First-principles data

orthorhombic CaCo$_{3}$Si$_{2}$ (Imma, no. 74) | DFT-r2SCAN | formation energy -0.4 eV per atom
CaAsP2 (P-1) | DFT-HSE06 | formation energy -0.6 eV per atom
rhombohedral Pd$_{4}$Al$_{3}$Ge (R3, no. 146) | DFT-r2SCAN | formation energy -0.8 eV per atom
orthorhombic CaCuIn$_{3}$ (Pnma, no. 62) | DFT-r2SCAN | formation energy -0.3 eV per atom
α-Ta$_{5}$Si$_{3}$ (I4/mcm, no. 140) | DFT-r2SCAN | formation energy -0.7 eV per atom; vs measured: formation enthalpy -335 kJ/mol (298 K)
orthorhombic TlAgS (Pnma, no. 62) | r2SCAN+rVV10 | formation energy -0.3 eV per atom; vs measured: formation enthalpy -72.91 kJ/mol, or -0.2519 eV/atom (298 K, EMF)
monoclinic Sr$_{3}$WO$_{6}$ (P2$_{1}$/c, no. 14) | r2SCAN+rVV10 | formation energy -3.0 eV per atom
GdY2Ni9 (R-3m) | DFT-r2SCAN | formation energy -0.3 eV per atom
trigonal Pb$_{2}$Bi$_{2}$Po$_{2}$S$_{3}$ (P-3m1, no. 164) | r2SCAN+rVV10 | formation energy -0.4 eV per atom
K3MoCl6 (P21/c) | r2SCAN+U+rVV10 | formation energy -1.9 eV per atom
rhombohedral PdSe (R-3m, no. 166) | r2SCAN+rVV10 | formation energy -0.2 eV per atom
monoclinic Mn$_{2}$TaSe$_{6}$ (C2/m, no. 12) | r2SCAN+rVV10 | formation energy -0.7 eV per atom
rhombohedral CuMnCl$_{3}$ (R-3, no. 148) | r2SCAN+U+rVV10 | formation energy -1.2 eV per atom
tetragonal Sr$_{3}$Ga$_{2}$O$_{6}$ (I4/mmm, no. 139) | DFT-r2SCAN | formation energy -2.6 eV per atom
monoclinic LaSbS$_{3}$ (P2$_{1}$/c, no. 14) | DFT-r2SCAN | formation energy -1.4 eV per atom
cubic Sc$_{31}$VAg$_{32}$ (Im-3m, no. 229) | DFT-r2SCAN | formation energy -0.2 eV per atom
orthorhombic Mg$_{5}$Al$_{2}$ (Ibam, no. 72) | DFT-r2SCAN | formation energy 0.0 eV per atom
Hf2MnCo5B2 (P4/mbm) | DFT-r2SCAN | formation energy -0.5 eV per atom
tetragonal CuCd$_{2}$InS$_{4}$ (I-4, no. 82) | DFT-r2SCAN | formation energy -0.7 eV per atom
half-Heusler HfIrSb (F-43m, no. 216) | DFT-r2SCAN | formation energy -1.0 eV per atom
triclinic Gd$_{2}$Mo$_{4}$O$_{15}$ (P-1, no. 2) | DFT-r2SCAN | formation energy -2.6 eV per atom
cubic ScZrRu$_{2}$ (Fm-3m, no. 225) | DFT-r2SCAN | formation energy -0.7 eV per atom
trigonal Sc$_{2}$TeO$_{6}$ (P321, no. 150) | r2SCAN+D4 | formation energy -2.8 eV per atom
orthorhombic LaZrPt (Pnma, no. 62) | DFT-r2SCAN | formation energy -0.9 eV per atom
LaHf15N8 (Imm2) | DFT-r2SCAN | formation energy -1.2 eV per atom
Fe5Pd7 (C2/m) | DFT-r2SCAN | formation energy -0.1 eV per atom
monoclinic Sm$_{2}$Pt$_{9}$Al$_{3}$ (C2/c, no. 15) | DFT-r2SCAN | formation energy -1.1 eV per atom
tetragonal MgCo$_{2}$B$_{2}$ (I4/mmm, no. 139), spin polarization neglected | DFT-r2SCAN | formation energy -0.2 eV per atom
LiRh (P-6m2) | r2SCAN+rVV10 | formation energy -0.1 eV per atom
hexagonal Ta$_{2}$CrB$_{6}$ (P6/mmm, no. 191) | r2SCAN+rVV10 | formation energy -0.6 eV per atom
hexagonal Sm$_{10}$Sb$_{3}$Te$_{3}$ (P-62m, no. 189) | r2SCAN+rVV10 | formation energy -1.2 eV per atom
Mg3Sb2 (P-3m1) | r2SCAN+rVV10 | formation energy -0.5 eV per atom; vs measured: formation enthalpy -71.7 kcal/mol (298 K)